PBE+D3(BJ) predicts that ordered TlGaSe1.5Te0.5 in P3m1, No. 156 (uniaxial strain ∥ [11-20]: -2.4%) has an energy relative to the unstrained cell of 2.159 meV/atom and a uniaxial stress, positive in tension of -1.096 GPa.
SevenNet-l3i5 (machine-learned potential) predicts that RhCo in P3m1, No. 156 has a shear modulus (Hill average) of 73.68 GPa, a Young's modulus (Hill average) of 197.6 GPa, an elastic constant C11 of 298.6 GPa, an elastic constant C12 of 159.6 GPa, an elastic constant C13 of 149.9 GPa and an elastic constant C33 of 353.6 GPa.
PW91 gives GeSi2 in P3m1 (-1% uniaxial strain along [0001]) a mean electron mass of 0.28 m_e.
DFT (LDA) gives PtNi3Si4 in Pm a density of states within about 0.2 eV of the Fermi level of 0.308 states/eV per atom.
DFT-PBEsol predicts that Ga5AlP6 in P3m1, No. 156 (strained +4.5% in shear between [0001] and [1-100]) has an energy relative to the unstrained cell of 5.694 meV/atom and a shear stress of 1.987 GPa.
DFT (r2SCAN) gives Hf2ZrO6 in P-3m1, No. 164 (5 GPa) a lattice constant a of 3.552 Å, a lattice constant c of 8.700 Å, a density of 9.506 g/cm³, a mean distance to the nearest neighbour of 2.165 Å, a shortest distance from Zr to its first shell of neighbours of 2.182 Å and a longest distance from Zr to its first shell of neighbours of 2.200 Å.
DFT-PBEsol gives zinc-blende cadmium sulfide in F-43m, No. 216 an energy of formation of -0.64 eV/atom. As measured, it has a formation enthalpy of -147.6 kJ/mol (powder, 298 K, oxide melt drop solution calorimetry).
PBE+D3 gives ordered Cd0.5Mg0.5Ga2O4 in F-43m, No. 216 (biaxially strained by +1% in the (001) plane) (remark: doubtful) a hole mass (harmonic mean over directions) of 1.043 m_e.
DFT-PBEsol predicts that RuCoPtSi6 in Imm2, No. 44 (biaxially strained by +0.75% in the (100) plane) has a density of states within about 0.2 eV of the Fermi level of 0.224 states/eV per atom, an energy relative to the unstrained cell of 1.411 meV/atom and a mean in-plane stress, positive in tension of 2.109 GPa.
DFT-PBE predicts that Li2MnFeO4 in P2, No. 3 has a lattice constant a of 2.884 Å, a lattice constant b of 5.916 Å, a density of 4.278 g/cm³, a mean distance to the nearest neighbour of 1.999 Å, a β of the conventional cell of 90.42 ° and a shortest distance from O to its first shell of neighbours of 1.920 Å.
DFT-PBE gives HfVO4 in I-4m2, No. 119 (remark: doubtful: it includes the strain energy of another functional's geometry) an energy of formation of -2.91 eV/atom.
DFT-PBEsol gives ordered Mg0.75Zn0.25O in Imm2, No. 44 (uniaxial strain ∥ [100]: +1%) a hole mass (harmonic mean over directions) of 1.855 m_e, an energy relative to the unstrained cell of 0.309 meV/atom and a uniaxial stress, positive in tension of 0.802 GPa.
DFT-PBE predicts that Sr2HfSnO6 in C2/m, No. 12 (biaxially strained by +2% in the (001) plane) has an energy relative to the unstrained cell of 9.071 meV/atom and a mean in-plane stress, positive in tension of 5.184 GPa.
DFT (r2SCAN) predicts that Ge3C in P3m1, No. 156 has a density of states within about 0.2 eV of the Fermi level of 0.108 states/eV per atom.
DFT-PBE predicts that BaSrOTe in P4/mmm has a calculated smallest direct gap of 1.264 eV.
SCAN gives ordered Ba0.5Ca0.5ZrO3 in P4/mmm, No. 123 an energy of formation of -3.59 eV/atom.